Computed values

InSb2S4Cl in C2/m; RPBE (remark: it relaxed far from the starting structure); volume per atom 33.3 A^3/atom [experiment: volume = 24.32 Å³/atom (293 K, diffraction)]
orthorhombic perovskite NaMnF$_3$; HSEsol; second-order elastic constant C$_{33}$ 99.7 GPa; second-order elastic constant C$_{44}$ 23.0 GPa; second-order elastic constant C$_{66}$ 28.4 GPa